Compound, Symmetry, Case, Method, Calculated VBM–CBM gap [eV], measured
GeTa, Cmcm, -, HSE06, 0.00, -
SrCaGe, F-43m, -, OFR2, 0.55, -
Ag2BInS4, I-4, under biaxial strain of +2% in the (001) plane, sX-LDA, 1.97, -
rock-salt ZrN, Fm-3m, +1.5% biaxial strain in the (111) plane, r2SCAN, 0.00, "unstrained ZrN (Fm-3m): band gap 0 eV (a metal, no gap)"
Ag2BeGeO4, I-4, -, PBEsol, 0.42, -
Mo2NbTa3W2, Pmm2, -, HSE06, 0.00, -
AlGa3S2Se4, Cm, -, r2SCAN, 2.36, -
HNZr, F-43m, -, PBEsol, 1.64, -
AsIn3NSb, P3m1, -, r2SCAN, 0.00, -
iron(II) oxide, Cmcm, -, AM05, 0.00, -
As4BeGe2Zn, I-4, -, mBEEF, 1.01, -
Cd3ZnSe4, P3m1, on the lattice of Cd3ZnS4, HSE06, 1.97, -